Within LDA, Ni4SiGe3 [Pmn21] is found to have an average volume per atom of 12 Å³/atom.
Within GFN1-xTB (tight binding), Ge1 Si1 [P21/m] (biaxially strained by -1.2% in the (001) plane) (remark: doubtful: the gap is so narrow that the bands may be inverted) is found to have a CBM effective mass of 0.41 m₀.
Within WC, Al1 Na1 Si1 [P4/nmm] is found to have a formation enthalpy of -0.1 eV/atom.
Within PBEsol, MgCd2ZnO4 [P3m1] (-1.5% biaxial strain in the (0001) plane) is found to have an energy difference ΔE with respect to the unstrained lattice of 2.928 meV per atom and a mean in-plane normal stress in the tension-positive convention of -2.101 GPa.
Au3 Pd1 Th2 [P-6m2] was studied in MACE-MPA-0 (machine-learned potential), where its elastic stiffness constant C44 equals 15.39 GPa, its VRH Poisson's ratio equals 0.427, its longitudinal acoustic velocity (polycrystalline average) equals 3.013 km/s, its polycrystalline shear wave velocity equals 1.077 km/s and its Debye characteristic temperature from elastic data equals 128.7 K.
Within PET-OMat-S (machine-learned potential), In4 S1 Se1 Te2 [Fmm2] (biaxially strained by +1% in the (010) plane) is found to have an average volume per atom of 32 Å³/atom.
rock-salt CsCl was studied in PBE+D4, where its mean electronic dielectric constant ε∞ equals 2.472. When CsCl (Pm-3m) is measured, the electronic permittivity is 2.6 (table mostly at 300 K).
Within r2SCAN, Nb1 O4 Ta1 [P21/c] (biaxially strained by +1.2% in the (100) plane) is found to have a N(E) within ~0.4 eV of EF of 0.391 states/eV per atom, an energy difference ΔE with respect to the unstrained lattice of 4.214 meV per atom and a mean in-plane normal stress in the tension-positive convention of 5.015 GPa.
Al2 C4 Nb3 Ti3 [P-3m1] (biaxially strained by +1% in the (0001) plane) was studied in rSCAN, where its calculated VBM–CBM gap equals 0.0 eV.
KCoO2 [I-4] (-1.5% biaxial strain in the (001) plane) was studied in PBE, where its average volume per atom equals 15 Å³/atom. Measurements on unstrained KCoO2 (P4/nmm) find a volume of 14.36 Å³/atom (diffraction).
Within PBEsol, AuAg2Sn3 [Fmm2] (-1% uniaxial strain along [100]) is found to have a distance from gold to the furthest atom in its first coordination sphere of 2.919 Å and a mean lateral strain ε_lat of 0.331 %.
In [C2/m] was studied in PET-MAD-S 1.6 (machine-learned potential) (remark: doubtful: it relaxed to a cell whose proportions differ from the given one's by over 8%), where its average volume per atom equals 26 Å³/atom. As measured, In (I4/mmm) has a volume of 26.14 Å³/atom (diffraction).
Al1 C4 Nb6 Si1 [P-6m2] was studied in PBE, where its N(E) within ~0.4 eV of EF equals 0.372 states/eV per atom.
zinc-blende SnC [F-43m] (-1.6% uniaxial strain along [110]) was studied in PET-MAD-S 1.6 (machine-learned potential), where its energy difference ΔE with respect to the unstrained lattice equals 2.951 meV per atom and its uniaxial stress (tension positive) equals -3.674 GPa.
Within PBE, delta-NbNi3 is found to have a distance from niobium to the furthest atom in its first coordination sphere of 2.641 Å.
Sr2RhO2S2 [Imm2] (+1.5% uniaxial strain along [001]) was studied in PBE, where its N(E) within ~0.2 eV of EF equals 0.428 states/eV per atom, its spin polarization ratio near the Fermi energy equals -54.88 %, its maximum spin magnetic moment on a single atom equals 0.384 μ_B, its energy difference ΔE with respect to the unstrained lattice equals 1.473 meV per atom and its uniaxial stress (tension positive) equals 1.786 GPa.
Within HSE06, a sheet of SbCl3 is found to have a calculated minimum direct energy gap of 3.709 eV.
Within PBEsol, Hg2 Se1 Te1 [P3m1] (ε_[11-20] = +1.2%, uniaxial) is found to have an a of 4.469 Å, a c of 7.319 Å, a density of 7.901 g/cm3, an average nearest-neighbor distance ⟨dNN⟩ of 2.702 Å, a shortest bond length from Te to its first coordination sphere of 2.793 Å and a distance from tellurium to the furthest atom in its first coordination sphere of 2.833 Å.
In3 Li1 [P63/mmc] was studied in r2SCAN, where its average volume per atom equals 23 Å³/atom.
Within HSE03, Pb3 S1 Te2 [I4/mmm] is found to have a calculated minimum direct energy gap of 0.610 eV.
C1 Co4 Fe4 N1 [P4/mmm] was studied in PBEsol, where its density equals 8.094 g/cm3, its average nearest-neighbor distance ⟨dNN⟩ equals 1.987 Å, its a equals 3.670 Å, its c equals 7.388 Å and its ⟨dNN⟩ (Fe site, 2-fold coordination) equals 1.841 Å.
β-Ti was studied in PBEsol, where its N(E) within ~0.2 eV of EF equals 2.170 states/eV per atom and its average electron speed at the Fermi level equals 3.097 10⁵ m/s.
Within HSE06@PBE, 2H-ZnS (uniaxial [11-20] strain of -3%, laterally clamped) is found to have a calculated minimum direct energy gap of 3.479 eV. When unstrained ZnS (2H, P63mc) is measured, the band gap is 3.91 eV (2 K, gap at Gamma).
Ca2Sc2CAs2 [P-6m2] (+3.6% uniaxial strain along [0001]) was studied in PET-MAD-S 1.6 (machine-learned potential), where its lowest Γ-point phonon frequency excluding acoustic modes (imaginary reported as negative) equals 68.45 cm-1.